compound, space group, system, method, result, experimental value
lautite (CuAsS), -, -, r2SCAN, degree of elongation of the equilibrium particle shape 1.02; flatness of the equilibrium crystal shape 1.112; relative area of the most exposed facet family in the Wulff construction 23 %; weighted surface energy γ̄ (Wulff shape) 0.47 J/m²; energy of formation of a 5 nm nanocrystal -0.167 eV/atom; sphericity Ψ of the equilibrium particle shape 0.95, -
UMoO5, Pcca, -, r²SCAN+U, O2 release energy 3.81 eV per molecule; weight fraction released as O2 in the first step 1.9 %, -
YAl, Pm-3m, (110) surface, r2SCAN, surface energy per unit area 1.14 J/m², -
Pr3Ni13B2, P6/mmm, (0001) surface, r2SCAN, surface energy per unit area 1.82 J/m², -
Ta54N, P-4m2, no spin, r2SCAN, formation energy from the elements -0.03 eV/atom, -
Al12Si, Im-3, -, r2SCAN, bulk elastic modulus 80 GPa, -
ZrNi4Zn, F-43m, interstitial H atom (H_i), r2SCAN, binding energy for single-H insertion -0.37 eV; partial atomic volume of a single added H atom 3.9 Å³; change in total magnetization of the cell upon insertion of one H atom 0.00 Bohr magnetons, -
Cu2GeSe2S, Cc, -, r²SCAN+rVV10, volume 20.1 Å^3/atom, -
Hg8Zn3MnSe12, P1, -, HSE06, theoretical band gap 0.67 eV, -
InGa2N3, Cmc21, -, HSE06, formation energy from the elements -0.34 eV/atom, -
TlBi2O6 (110) surface, P42/mnm, -, r2SCAN, surface energy per unit area 0.66 J/m², -
NbV, Pm-3m, -, r2SCAN, G 35 GPa; Young's modulus 97 GPa, "NbV (alloy, Im-3m): shear modulus 39.7 GPa (Hill average of constants from in-situ neutron diffraction), Young's modulus 109.7 GPa (Hill average of constants from in-situ neutron diffraction)"